Computed values

Q: What does r²SCAN give for Hf3Ge2 (P4/mbm)?
A: The cell volume per atom is 18.7 Å3/atom.

Task: estimate the r²SCAN result for PbZrO3 (Amm2).
Answer: cell volume per atom 14.7 Å3/atom
In experiments on it, the volume is 14.36 Å³/atom (diffraction).

Task: estimate the r²SCAN result for YInO3 (Pnma).
Answer: cell volume per atom 12.9 Å3/atom
In experiments on YInO3 (P63cm), the volume is 13.86 Å³/atom (diffraction).

Q: What does r²SCAN give for D019 Co3Pt?
A: The cell volume per atom is 12.0 Å3/atom.

Task: estimate the r²SCAN result for NbVO5 (P4/nmm).
Answer: cell volume per atom 13.4 Å3/atom

Q: What does r2SCAN0 give for olivine-type Ca2GeO4?
A: The cell volume per atom is 14.3 Å3/atom.
Measurements on it find a volume of 14.46 Å³/atom (295 K, diffraction).

Task: estimate the r²SCAN result for La2Ni2Rh (Cmce).
Answer: cell volume per atom 19.6 Å3/atom

Task: estimate the GGA-PBEsol result for Y3Cu3Sb4 (I-43d).
Answer: cell volume per atom 21.1 Å3/atom

Q: What does r²SCAN give for AlGeO3 (R-3)?
A: The cell volume per atom is 9.2 Å3/atom.

Task: estimate the r2SCANh result for HgCdTeSe (R3m).
Answer: cell volume per atom 31.9 Å3/atom

Task: estimate the r²SCAN result for Ta5W (C2/m).
Answer: cell volume per atom 17.6 Å3/atom

Task: estimate the r2SCAN+rVV10 result for B1 SrTe.
Answer: cell volume per atom 37.1 Å3/atom

Q: What does r²SCAN give for ZrVN (P4/nmm)?
A: The cell volume per atom is 12.7 Å3/atom.

Q: What does HSE give for Ca2Ti3O8 (C2/m)?
A: The cell volume per atom is 12.3 Å3/atom.

Q: What does r²SCAN give for BaNd2ZnO5 (I4/mcm)?
A: The cell volume per atom is 14.7 Å3/atom.
Experiment gives it a volume of 14.72 Å³/atom (diffraction).

Task: estimate the r2SCAN+rVV10 result for CsAsOF4 (P21/c).
Answer: cell volume per atom 16.1 Å3/atom

Task: estimate the r2SCAN+U result for PaV3O6 (R3).
Answer: cell volume per atom 11.7 Å3/atom

Task: estimate the GGA-PBEsol result for Ag3Au2Sn (Fddd).
Answer: cell volume per atom 17.7 Å3/atom

Task: estimate the r2SCAN+U result for Zn3CoFe8O16 (R3m).
Answer: cell volume per atom 10.7 Å3/atom

Task: estimate the r2SCAN+rVV10 result for wakefieldite (YVO4).
Answer: cell volume per atom 13.2 Å3/atom
Experimentally, YVO4 (I41/amd) has a volume of 13.28 Å³/atom (diffraction).

Task: estimate the r²SCAN result for Ta4CN (C2/m).
Answer: cell volume per atom 13.6 Å3/atom

Q: What does r2SCAN+rVV10 give for Li4BeCl6 (Cc)?
A: The cell volume per atom is 19.7 Å3/atom.

Task: estimate the r²SCAN result for Hf3Si2 (P4/mbm).
Answer: cell volume per atom 17.9 Å3/atom

Task: estimate the r2SCAN+rVV10 result for MnP-type PtGe (Pnma).
Answer: cell volume per atom 16.2 Å3/atom
Experimentally, it has a volume of 16.08 Å³/atom (diffraction).